Calculated properties

When the (11-20) surface of Li2NbBiO6 (space group R-3) (10.4 Å film) is calculated with HSE06@PBE, the calculated direct gap Eg,dir is 2.495 eV. We ran DFT (PBE) on TaNb₂P₃ (space group C2) and found that its bulk modulus B is 194 GPa. When the (100) facet of MgGaN (space group P4/nmm) (thickness t = 4.8 Å) is calculated with DFT (PBE) (remark: doubtful: it includes the strain energy of another functional's geometry), the surface energy γ is 1.37 J/m2. When TaPt₃ (space group Pmmn) is calculated with DFT (r2SCAN), the lattice constant a is 4.590 Å, the b is 5.571 Å and the unit-cell parameter c is 4.894 Å. Measurements on TaPt3 (Pmmn) find a = 4.56, b = 5.538, c = 4.874 Å (diffraction, on the paper's own axes). When the (112̄0) facet of KO₃Br (space group R3m) (thickness t = 5.9 Å) is calculated with DFT (PBEsol), the calculated direct gap Eg,dir is 4.543 eV. When Sb substituting for Se (site 2 of 4) in WSSe (space group P3m1) (1 in 12) is calculated with optB88-vdW (remark: doubtful: the moment doesn't fit the electron count, so bands are partly filled on this k-mesh), the calculated largest energy gap near the Fermi level is 0.350 eV and the calculated highest occupied to lowest unoccupied eigenvalue gap is 0.000 eV. As measured, WSSe (P3m1) has an optical gap of 1.9 eV (film, 1 layer, 0 K, photoluminescence). When AuCuSn₂ (space group P3̄m1) is calculated with PET-OMAD-S (machine-learned potential), the Hill-averaged shear modulus GH is 28.23 GPa, the VRH-averaged elastic modulus E is 76.26 GPa, the elastic constant C11 is 111.2 GPa, the elastic constant C12 is 72.67 GPa, the elastic constant C13 is 62.51 GPa and the elastic constant C33 is 151.5 GPa. When LaAu (space group Cmcm) is calculated with DFT (PBEsol), the volume is 26.6 Å3/atom. When Li₄La₄Si₅Ge (space group Cm) is calculated with hybrid DFT (HSE06) (remark: doubtful: it includes the strain energy of another functional's geometry), the ΔH_mix relative to Li₂La₂Ge₃ (Cmcm) and Li₂La₂Si₃ (Cmcm) is 8.865 meV/atom. When CaNi₂Si (space group P6₃/mmc) is calculated with DFT (PBEsol), the lattice constant a is 3.954 Å and the unit-cell parameter c is 9.715 Å. When it is measured, a = 4.004, c = 9.886 Å (diffraction). We ran DFT (PBE) on a S_P center (site 1 of 3) in Ga₄Al₂N₃P₃ (space group P3m1) (sublattice concentration 1/9) (remark: doubtful) and found that its net magnetic moment of the simulation cell (spin only) is 0.003 Bohr magnetons and its maximum local spin moment is 0.000 Bohr magnetons. When a neutral V_Ge center in Li₄GeO₄ (space group Cmcm) (36-atom simulation cell, with respect to the elemental phases) is calculated with DFT (PBEsol), the E_form is 12.55 eV.